First-principles data

cubic Ti3Ga2N (P4132, #213) by DFT (r2SCAN) -> density 6.18 g cm⁻³, ΔE vs. competing phases 44 meV per atom, cohesive energy E_c 5.10 eV per atom, total DOS at the Fermi energy 0.62 per eV per atom
AgScS2 (R3m) by r2SCANh -> ion-clamped dielectric constant 6.81, lowest zone-centre optical mode frequency 36 cm^-1, maximum phonon frequency ω_max at Γ (with NAC) 407 cm^-1
tetragonal Ca2Zn3SeS4 (I-4m2, #119) by hybrid DFT (HSE06) -> computed minimum direct band gap 3.14 eV, density 3.28 g cm⁻³, ΔE vs. competing phases 186 meV per atom
Y3Ge3Si2 (P-62m) by r2SCAN, for the best-conducting or the mean polarisation (remark: above a zero of ε1 at 0.93 eV that is too damped to count) -> energy ħω_pl of the lowest plasma resonance (highest-conductivity or mean polarisation) 15.72 eV
orthorhombic Cs5BiO (Immm, #71) by HSE06+D3 -> V/N 40.6 Å³/atom
monoclinic AgCuZrTe3 (C2/m, #12) by r2SCAN+rVV10 -> bulk modulus 43 GPa
cubic In3GaO6 (Ia-3, #206) by DFT (r2SCAN) -> ion-clamped dielectric constant 4.28, lowest zone-centre optical mode frequency 109 cm^-1, maximum phonon frequency ω_max at Γ (with NAC) 641 cm^-1
Li4Mn3V3W2O16 (Cm) by r2SCAN+U (remark: the magnetic order is undecided) -> net magnetization 0.00 μ_B/atom
orthorhombic Ta3Mo (Immm, #71), (011) face by DFT (r2SCAN) -> specific surface energy 2.99 J m-2
BaBi2Ta2O9 (I4/mmm) by DFT (r2SCAN) -> optical dielectric constant calculated with r2SCAN 5.57
SiSe2 (P21/c) by HSE06+D3 -> net magnetization 0.00 μ_B/atom
monoclinic BaCrTeO6 (C2, #5) by r2SCAN, with HSE06's ε∞ -> maximum thickness-mode coupling k_t² for longitudinal bulk acoustic waves 1.6 %, maximum piezoelectric voltage constant g_33 108.4 mV m/N, maximum piezoelectric energy-harvesting FOM (e31,f)²/(ε_0ε_r) 6.2 GPa, maximum thickness-shear electromechanical coupling coefficient k² 11.3 %
orthorhombic Sr3Au4Sn4 (Immm, #71), gap: HSE06, wavelength: 365, period: 100, width: 30, height: 150 by an index that was given by hand (remark: with an index that was given by hand) -> extinction ratio of the wire-grid polariser at a wavelength of 365 nm 25.4 dB, TM transmittance of the wire-grid polarizer at 365 nm 65 %, index of refraction of the film at 365 nm 2.31, imaginary part of the film's refractive index at 365 nm 2.35
hexagonal Tb10In3Bi3 (P-62m, #189) by r2SCAN+rVV10 -> V/N 29.1 Å³/atom
hexagonal CaPdIn (P-62m, #189) by DFT (r2SCAN) -> density 6.42 g cm⁻³, ΔE vs. competing phases 23 meV per atom, cohesive energy E_c 3.61 eV per atom, total DOS at the Fermi energy 0.59 per eV per atom
Fe5Co6Al (P-3m1) by DFT (r2SCAN) -> width of the hyperbolic energy window 0.00 eV, chroma C* 2, CIELAB lightness 78.4, a* 0.00, CIELAB b* 2, lowest plasma energy ħω_p over all polarisations 4.94 eV
rhombohedral TmCu3S3 (R-3, #148) by hybrid DFT (HSE06) (remark: 4f levels left out) -> computed E_gap 2.52 eV
GaSi2Sb (I-42d) by r2SCAN+rVV10 -> modulus of rigidity (G) 47 GPa, elastic modulus 116 GPa
zircon ErVO4 by hybrid DFT (HSE06) -> V/N 12.9 Å³/atom; vs lab value: volume = 13.17 Å³/atom (diffraction)
monoclinic Ag2HgGeTe2S2 (C2, #5) by HSE06+D3 -> ΔH_f -0.18 eV per atom
DyFeO3 orthoferrite, (121) face by r2SCAN+U -> specific surface energy 1.37 J m-2
rhombohedral MgHgTe2 (R3m, #160), (01-18) face by DFT (r2SCAN) -> specific surface energy 0.26 J m-2
tetragonal YZrSn (P4/nmm, #129) by DFT (r2SCAN) (remark: the magnetic order is undecided) -> net magnetization 0.05 μ_B/atom
tetragonal Ti4NiBi2 (I4/mcm, #140) by r2SCAN+rVV10 -> net magnetization 0.00 μ_B/atom
tetragonal CrPd2Cu (P4/mmm, #123) by DFT (r2SCAN) -> bulk modulus 159 GPa
triclinic SrCaCu(PO4)2 (P-1, #2) by r2SCAN+U -> net magnetization 0.00 μ_B/atom
monoclinic Cd3Ga2Te6 (C2, #5) by DFT (r2SCAN) -> BTE-calculated LTC along the a axis at 300 K using r2SCAN 2.40 W/m·K, κ_L along b at 300 K (r2SCAN, phonon BTE) 2.47 W/m·K, κ_ph ∥ c (300 K, BTE, r2SCAN) 2.82 W/m·K, phonon mean-free-path at a normalised accumulated thermal conductivity of 0.5 at 300 K (Peierls–Boltzmann equation, r²SCAN) 94.6 nm, r2SCAN-BTE orientationally averaged lattice thermal conductivity at 300 K in the isotopically pure limit 2.63 W/m·K, r2SCAN BTE 4ph share of heat-carrying phonon scattering at T = 300 K 12.5 %
rhombohedral ZrNbN2 (R-3m, #166) by DFT (r2SCAN) -> V/N 11.4 Å³/atom
orthorhombic LiBa4Ag3 (Pmm2, #25) by linear response in r2SCAN -> electron-phonon coupling strength 0.37
koutekite (Cu5As2) by DFT (r2SCAN) -> V/N 13.4 Å³/atom; vs lab value: volume = 13.57 Å³/atom (diffraction)
HfCd (P4/nmm) by r2SCAN+rVV10 -> net magnetization 0.00 μ_B/atom
cubic BAs (F-43m) by TASK -> computed E_gap 1.57 eV; vs lab value: band gap = 1.82 eV (zincblende)